Computed values

## Hf4ZrN4 in I4/m
r2SCAN results
magnetization M: 0.00 Bohr magnetons per atom

## LaMg3Ga2 in C2/m
phonons alone in r2SCAN, at 300 K results
electronic mean free path ℓ at room temperature calculated with r²SCAN: 7.7 nm

## wulfenite (lead molybdenum oxide), (112) surface
r2SCAN results
surface energy per unit area: 0.34 J/m2

## La4Pt3Zn in Pmm2
Eliashberg theory (on r2SCAN's linear response, with PBEsol's spin-orbit correction) results
twice the first moment of the Eliashberg function α²F(ω): 52.1 meV²
ω_log (r2SCAN, with any SOC correction): 8.2 meV

## PaVO5 in C2/c
HSE06 results
highest principal lattice thermal conductivity at room temperature from the Peierls–Boltzmann equation with the HSE06 hybrid functional: 3.31 W/(m K)

## CsTa(PO4)2 in C2/m
TASK results
theoretical energy gap: 4.60 eV

## K3GaO3 in C2/m
HSE06 results
HSE06 birefringence at 193 nm: 0.115
HSE06 refractive index at 193 nm: 1.77

## GaO in Imm2
G0W0 from r2SCAN (with r2SCAN's spin-orbit coupling added) results
theoretical smallest direct gap from G0W0 with spin-orbit coupling: 3.65 eV
theoretical difference between the direct and fundamental band gaps (G0W0+SOC): 0.02 eV

## magnesium hydroxide fluoride in Pnma
HSE06 results
lattice contribution to the a-axis thermal conductivity at room temperature (HSE06 + BTE): 7.30 W/(m K)
lattice thermal conductivity κ_b at room temperature from HSE06 BTE calculations: 12.90 W/(m K)
component of the lattice thermal conductivity tensor along c at room temperature (DFT-HSE06, BTE): 6.19 W/(m K)
thermal-conductivity-weighted median phonon mean free path at room temperature from HSE06 BTE calculations: 14.1 nm
average isotopically pure lattice thermal conductivity at room temperature (BTE, HSE06): 8.86 W/(m K)
τ_4ph⁻¹/τ_tot⁻¹ for heat-carrying phonons at room temperature (HSE06, Boltzmann equation): 16.8 %

## AgMg2InS4 in Pmn21, temperature: 300
Boltzmann equation in r2SCAN+rVV10 results
r2SCAN BTE lattice thermal conductivity at room temperature, averaged over x, y and z: 2.35 W/(m K)
r2SCAN BTE phonon thermal conductivity κ_ph in the direction of poorest heat conduction at room temperature: 1.98 W/(m K)
anisotropy factor κ_lat(max)/κ_lat(min) at room temperature from the BTE with the r2SCAN meta-GGA: 1.44
mean fractional phonon linewidth ⟨Γ/ω⟩ at room temperature from vdW-corrected r²SCAN: 2.3 %
r2SCAN BTE coherent share of κ_lat at room temperature: 6.16 %

## Pt5B2(311) surface in C2/c
r2SCAN results
vacuum work function: 5.57 eV

## Sc3CrC3(010) surface in Cmcm, spin-restricted
PBEsol results
vacuum work function: 3.35 eV

## InGaN2 in Pna21
r2SCAN results
theoretical energy gap: 0.98 eV
expt.: In0.5Ga0.5N (alloy, wurtzite, P63mc): band gap = 1.75 eV (film, 295 K, optical absorption)

## Sc2AgSi2 in P4/mbm
PBEsol results
ΔE_f: -0.72 eV per atom

## TiV2O4 in Cmmm
harmonic phonons (r2SCAN+U, with PBEsol+U's Born charges) results
lowest optical phonon frequency at Γ from r2SCAN+U (negative if imaginary): 69 cm⁻¹
r2SCAN+U wavenumber of the highest optical mode at Γ excluding the non-analytical term: 571 cm⁻¹
minimum phonon frequency over cell-doubling q-points calculated with r2SCAN+U (negative values indicate imaginary modes): -29 cm⁻¹
wavenumber of the largest imaginary mode at the r²SCAN+U level (written as negative, 0 if absent): -29 cm⁻¹
maximum phonon frequency ω_max calculated with r²SCAN+U: 627 cm⁻¹

## chalcopyrite lithium selenoindate
PBEsol, with HSE06's band energies results
weighted electron mobility μ(m*_DOS/m_e)^(3/2): 28 cm² V⁻¹ s⁻¹
electron mobility along the c axis: 200 cm² V⁻¹ s⁻¹

## half-Heusler TiNiSn in F-43m
HSE06 results
highest principal lattice thermal conductivity at room temperature from the Peierls–Boltzmann equation with the HSE06 hybrid functional: 17.89 W/(m K)

## Sr2ScO3 in Immm
r2SCAN results
magnetization M: 0.00 Bohr magnetons per atom

## Fe5Si in P-3m1
r2SCAN results
B_0: 175 GPa

## Sc6RhTe2 in P-62m
r2SCAN results
remark: the magnetic order is undecided
magnetization M: 0.11 Bohr magnetons per atom

## Ca2CrNbO6 in P21/c
r2SCAN+U results
B_0: 182 GPa

## Zn2GeSiP4 in I-4
r2SCAN+rVV10 results
lattice thermal conductivity along the a axis at room temperature from the Boltzmann transport equation with r2SCAN: 33.35 W/(m K)
lattice thermal conductivity along the b axis at room temperature (BTE, r2SCAN): 33.35 W/(m K)
c-axis phonon thermal conductivity κ_ph at room temperature (Boltzmann transport equation, r²SCAN meta-GGA): 31.17 W/(m K)
phonon mean free path at 50% cumulative lattice thermal conductivity at room temperature (BTE, r2SCAN): 641.4 nm
mean κ_lat at room temperature with no phonon–isotope scattering (r2SCAN phonon BTE): 34.05 W/(m K)
four-phonon contribution to the total scattering rate of heat-carrying phonons at room temperature (BTE, r2SCAN): 6.5 %

## MgCd2Se3 in Imm2
r2SCAN+rVV10 results
largest principal value of the r2SCAN BTE lattice thermal conductivity tensor at room temperature: 5.61 W/(m K)

## Mg2GeO4 in Fd-3m
G0W0 with spin-orbit coupling results
theoretical energy gap: 6.55 eV
expt.: Mg2GeO4 (spinel, Fd-3m): optical gap = 5.1 eV (film, spectroscopic ellipsometry)

## Fe5Al6(114) surface in Immm
r2SCAN results
vacuum work function: 4.34 eV

## Ge5Te6 in R-3m
r2SCAN+rVV10 results
remark: without scattering by electrons; metallic, and in good metals electrons carry most of the heat; the lattice part leaves out scattering by electrons, so may be too high
r²SCAN Wiedemann-Franz electronic thermal conductivity κ_el at room temperature: 6.90 W/(m K)
highest directional κ_L at room temperature (r2SCAN+vdW): 2.4 W/(m K)

## CdZn2Te3 in Cc
r2SCAN results
crystal density: 5.66 g/cc
energy above the lowest-energy combination of other phases: 6 meV/atom
energy of cohesion: 2.37 eV per atom

## Ra2CuScO4 in P4/mmm
r2SCAN results
ΔE_f: -2.71 eV per atom

## Pt3Ag2 in R-3m
r2SCAN+rVV10 results
signed spin polarisation of the current (majority +, minority −): 0.00 %
rms group velocity of electrons at the Fermi energy: 6.00 10⁵ m/s
minimum plasma frequency over all directions: 4.73 eV
resistivity scaling figure of merit ρ_0 × λ: 7.4 10⁻¹⁶ Ω m²
minimum ρλ over the transport axes: 6.0 10⁻¹⁶ Ω m²
highest ρλ among the transport axes: 14.1 10⁻¹⁶ Ω m²

## diantimony tritelluride in R-3m
HSE06+D3 results
theoretical energy gap: 0.20 eV
expt.: band gap = 0.3 eV (tetradymite, 298 K)

## InSb3Te6 in R3m
HSE06+D3 results
magnetization M: 0.00 Bohr magnetons per atom

## Nb4GaC2 in Cmcm
r2SCAN results
electrical resistivity due to phonon scattering at room temperature in the direction of highest conductivity (r²SCAN plus any spin-orbit coupling correction): 33.09 micro-ohm cm